Computed values

LuGaAl2O6 (Cm) by GGA-PBEsol -> volume per atom 11.2 Å³ per atom
MgGaAlO4 (No. 74), (001) plane strained biaxially by +2% by PET-OMAD-S (machine-learned potential) -> volume per atom 10.2 Å³ per atom
protoenstatite (MgSiO3), (010) plane strained biaxially by -4.5% by LDA -> volume per atom 10.0 Å³ per atom; vs lab value: unstrained MgSiO3 (Pbcn): volume 10.75 Å³/atom (diffraction)
GaBP2 (No. 160), -1% uniaxial strain parallel to [0001] by GGA-PBEsol -> volume per atom 15.5 Å³ per atom